DFT results

GGA-PBEsol gives NaCd₁₂In in No. 226 a B_0 of 50 GPa. r2SCAN meta-GGA gives Mg₄HgSiB₄ in No. 187 a B_0 of 100 GPa. r2SCAN meta-GGA predicts that La₆TiRu₂N₉ in No. 71 has a B_0 of 157 GPa. r2SCAN meta-GGA predicts that Y₄TaN₅ in No. 79 has a B_0 of 167 GPa. r2SCAN meta-GGA predicts that Y3GaN2 in P63/mmc has a B_0 of 113 GPa. r2SCAN meta-GGA gives Ti₂NbWC₄ in No. 10 a B_0 of 305 GPa. r2SCAN+U gives Ni₂(SO₄)₃ in No. 148 a B_0 of 41 GPa. r2SCAN meta-GGA predicts that Zr4B2BiS in P-6m2 has a B_0 of 127 GPa. r2SCAN meta-GGA predicts that Pt₂Te in No. 194 has a B_0 of 162 GPa. r2SCAN meta-GGA gives V9CON7 in P-6m2 a B_0 of 345 GPa. r2SCAN meta-GGA predicts that BaAgCuSiSe₄ in No. 9 has a B_0 of 43 GPa. r2SCAN meta-GGA predicts that Sr₂Th₅V₈O₃₂ in No. 81 has a B_0 of 126 GPa. r2SCAN meta-GGA predicts that B₄As₃P in No. 215 has a B_0 of 148 GPa. r2SCAN+rVV10 gives Ga₂Te₃ in No. 44 a B_0 of 30 GPa. r2SCAN meta-GGA gives YCrO₄ in No. 88 a B_0 of 156 GPa. In the lab, it shows a bulk modulus of 151 GPa (powder, XRD in diamond-anvil cell). r2SCAN meta-GGA predicts that ZnTi₆N₄ in No. 63 has a B_0 of 215 GPa. r2SCAN+rVV10 gives InAlP₂ in No. 122 a B_0 of 81 GPa. GGA-PBEsol predicts that In11S16 in C2/m has a B_0 of 55 GPa. r2SCAN meta-GGA predicts that V₂FeB₂ in No. 127 has a B_0 of 262 GPa. r2SCAN+rVV10 predicts that NaLiZnGeSe4 in I-4 has a B_0 of 34 GPa. r2SCAN meta-GGA predicts that MgMoB₄ in No. 191 has a B_0 of 214 GPa. r2SCAN+rVV10 predicts that B2NOF7 in P1 has a B_0 of 17 GPa. r2SCAN+rVV10 gives lizardite-1T (Mg₃Si₂O₅(OH)₄) a B_0 of 79 GPa. r2SCAN+rVV10 predicts that Hg₂CdZnTe₄ in No. 111 has a B_0 of 45 GPa.